First-principles data

formula  symmetry  case  functional  remark  result  experiment
InGa3As2Sb2  #156  +2.4% biaxial strain in the (0001) plane, other dimensions held  HSEsol  -  theoretical band gap 0.00 eV  -
TiCd  P4/nmm  -  SCAN  doubtful: it includes the strain energy of another functional's geometry  energy of formation -0.11 eV/atom  -
Mg2YCP  #99  -  PET-OMAD-S (machine-learned potential)  -  elastic constant C44 53.00 GPa; Poisson's ratio (Hill average) 0.236; longitudinal speed of sound in a polycrystal 6.594 km/s; transverse speed of sound in a polycrystal 3.875 km/s; elastic Debye temperature 489.9 K  -
ordered PdSi0.25Ge0.75  #107  -2.4% uniaxial strain along [100]  WC  -  volume 15.1 Å³/atom  -
ZnSe  P63mc  on the lattice of ZnS  MACE-MPA-0 (machine-learned potential)  -  bulk modulus 111 GPa  unstrained ZnSe (F-43m): bulk modulus = 62.4 GPa
SnCd2ZnO4  #156  -  PBEsol  -  energy of formation -1.05 eV/atom  -
Hg2MgSTe2  Imm2  -  SevenNet-0 (machine-learned potential)  without LO-TO splitting  top optical phonon 274 cm-1  -
ordered Cs0.5Rb0.5Cl  #164  +1% biaxial strain in the (0001) plane  MACE-MPA-0 (machine-learned potential)  -  energy relative to the unstrained cell 0.481 meV/atom; mean in-plane stress, positive in tension 0.181 GPa  -
CoAg2Al5  #164  -  EAM (force field)  doubtful: it relaxed to a cell whose proportions differ from the given one's by over 8%; without LO-TO splitting  top optical phonon 285 cm-1  -
zinc-blende ZnS  F-43m  +1.6% uniaxial strain along [001]  Stillinger-Weber (force field)  -  volume 19.8 Å³/atom  unstrained ZnS (F-43m): volume = 19.78 Å³/atom (diffraction)
SnGeO2Se2  #65  -  PBE  -  volume 17.9 Å³/atom  -
ordered Sn0.125Si0.875  #160  -1% biaxial strain in the (0001) plane  PBE  -  strain normal to the (0001) plane 0.476 %  -
RbYTiO4  #107  -  PBEsol  -  volume 15.6 Å³/atom  -
YScInN3  P3m1  -  r2SCAN+rVV10  -  bulk modulus 190 GPa  -
FeTe  -  sheet  PBEsol  doubtful: the cells may be in different spin or electronic states, so their differences needn't come from the stated change  work function 4.30 eV  -
HfGeSi4Sb8  #82  -  PBE  -  theoretical band gap 0.00 eV  -
TlBiMo2O6  #25  -  rev-vdW-DF2  -  density of states within about 0.2 eV of the Fermi level 0.333 states/eV per atom  -
LaNbO4 (lanthanum niobate)  #115  -  MS2  doubtful: it includes the strain energy of another functional's geometry  energy of formation -2.91 eV/atom  -
ordered Hf0.25Ti0.75O2  #21  -3% biaxial strain in the (001) plane  HSE06  -  theoretical band gap 3.63 eV  -
TiPt3Si3Ge  #6  +1% uniaxial strain along [010]  PBEsol  -  longest distance from Ti to its first shell of neighbours 2.952 Å; mean transverse strain -0.344 %  -
Cu2CdSnO4  #164  at 10 GPa  MACE-MPA-0 (machine-learned potential)  -  volume 13.7 Å³/atom  -
CaSn  #63  +2% uniaxial strain along [001], other dimensions held  PET-OMat-S (machine-learned potential)  -  energy relative to the unstrained cell 2.138 meV/atom; uniaxial stress, positive in tension 1.065 GPa  -
Hf2GeSiTe2  P-4m2  -  PBEsol  doubtful  density of states within about 0.2 eV of the Fermi level 0.093 states/eV per atom  -
TaVCN  #160  -  PET-MAD-S 1.6 (machine-learned potential)  -  energy of formation -0.94 eV/atom  -